When TiPtAg2 in P21/m is calculated with EAM (force field) (remark: without LO-TO splitting), the highest zone-center phonon is 232 cm⁻¹. When MgHg2S3 in Cc (+2.4% uniaxial strain along [010]) is calculated with r2SCAN, the volume is 25 Å³ per atom. When TaWV2S8 in Pmm2 (spins ferromagnetic) is calculated with r2SCAN+D3(BJ), the formation energy is -1.1 eV per atom. We ran r2SCAN+D3(BJ) on In2Se5 in Cc (uniaxial [100] strain of -3%) and found that its volume is 27 Å³ per atom. We ran r2SCAN on nickel pyrophosphate in C2/m and found that its volume is 10 Å³ per atom. Experiment gives Ni2P2O7 (P21/c) a volume of 10.68 Å³/atom (diffraction). We ran HSE06 on Ca2AsH in P4/nmm (at the lattice parameters of Ca2SbH) and found that its mean distance to the nearest neighbour is 2.543 Å and its mean distance from the As site to its 14 nearest neighbours is 3.385 Å. When Rb3TeO3F3 in R3 is calculated with r2SCAN, the electron effective mass is 0.68 electron masses. When InCr4NiSe8 in F-43m (+0.75% uniaxial strain along [001]) is calculated with PBEsol (remark: doubtful), the volume is 20 Å³ per atom. We ran PBEsol on Pd5AuSn4 in Immm and found that its formation energy is -0.4 eV per atom. We ran LDA on C23H11F5Te2S2 in P-1 and found that its volume is 11 Å³ per atom. When Mn3FeSn2F12 in C2 is calculated with PBEsol+DMFT, the largest lasting moment of a d shell in the paramagnet is 4.915 μB and the largest instantaneous moment of a d shell is 4.924 μB. When CdHg3STe3 in Pmm2 is calculated with r2SCAN, the formation energy is -0.3 eV per atom. When C6N6O3 in P21 (+2.25% (001) biaxial strain) is calculated with HSE06+D3(BJ) (remark: doubtful: the cell may not be fully relaxed), the electron effective mass is 2.53 electron masses. When WZn7 in Fm-3m is calculated with PBEsol, the density is 9.438 g/cm³, the mean distance to the nearest neighbour is 2.712 Å, the lattice constant a is 7.671 Å and the mean distance from the W site to its 12 nearest neighbours is 2.712 Å. We ran r2SCAN on L12 Pd3Sn in Pm-3m (-2% (001) biaxial strain) and found that its energy relative to the unstrained cell is 9.209 meV/atom and its mean in-plane stress, positive in tension is -4.721 GPa. When Zn2AlPN4 in I-4 is calculated with PBEsol, the hole mass (harmonic mean over directions) is 1.143 m_e, the shear modulus (Hill average) is 109.7 GPa, the Young's modulus (Hill average) is 278.0 GPa, the elastic constant C11 is 292.0 GPa and the elastic constant C12 is 142.3 GPa. When K2YAsO4 in P2/m is calculated with r2SCAN, the formation energy is -2.1 eV per atom. When Ga3AlBN5 in R3m is calculated with PET-OMAD-S (machine-learned potential), the formation energy is -0.7 eV per atom. When Cs2NaNbOF5 in I4mm (uniaxial [110] strain of -0.5%) is calculated with r2SCAN, the volume is 17 Å³ per atom. When TiAgNiGa in F-43m is calculated with PET-OMat-S (machine-learned potential), the formation energy is -0.2 eV per atom. When Mo3IrN in Pm-3m is calculated with AM05, the density of states within about 0.2 eV of the Fermi level is 0.873 states/eV per atom. When TiSb2O6F2 in P-3m1 is calculated with G0W0+BSE, the binding energy of the lowest direct exciton is 0.593 eV and the refractive index at 589 nm with excitons is 2.176. We ran GAM on Zr5Ni2Au in P-4m2 and found that its density of states within about 0.2 eV of the Fermi level is 0.997 states/eV per atom. When Ni4AsN7 in R3 is calculated with r2SCAN, the density is 6.016 g/cm³, the mean distance to the nearest neighbour is 1.566 Å, the lattice constant a is 6.835 Å, the lattice constant c is 8.346 Å and the mean distance from the Ni site to its 6 nearest neighbours is 2.097 Å. When alpha-lead dioxide in Pbcn (P = 8 GPa) is calculated with HSE06, the computed smallest direct gap is 0.552 eV. When TaSn3S5Te3 in P3m1 is calculated with HSE06+D3(BJ), the computed band gap is 0.0 eV. We ran r2SCAN on Cu5Al4 in I4/mmm (-2% uniaxial strain along [100]) and found that its lattice constant c is 3.769 Å, its density is 6.139 g/cm³, its mean distance to the nearest neighbour is 2.521 Å, its shortest distance from Cu to its first shell of neighbours is 2.472 Å, its longest distance from Cu to its first shell of neighbours is 2.645 Å and its mean transverse strain is 0.702 %. When Th3P4-type Sm3S4 (at the lattice parameters of La3S4) is calculated with r2SCAN, the largest spin moment on one atom is 5.148 μB. We ran PBEsol on Gd2MoO6 in I-42m (P = 16 GPa) and found that its largest spin moment on one atom is 6.771 μB. We ran PBEsol on PdPt5 in C2/m (uniaxial [010] strain of -0.75%) and found that its density of states within about 0.2 eV of the Fermi level is 1.762 states/eV per atom, its energy relative to the unstrained cell is 0.587 meV/atom and its uniaxial stress, positive in tension is -1.838 GPa. When strontium zirconate in Pnma (+2% (100) biaxial strain) is calculated with HSE06, the electron effective mass is 0.62 electron masses. We ran N12 on Hf2ZrSnS8 in P-1 (P-1 order) and found that its hole mass (harmonic mean over directions) is 0.856 m_e.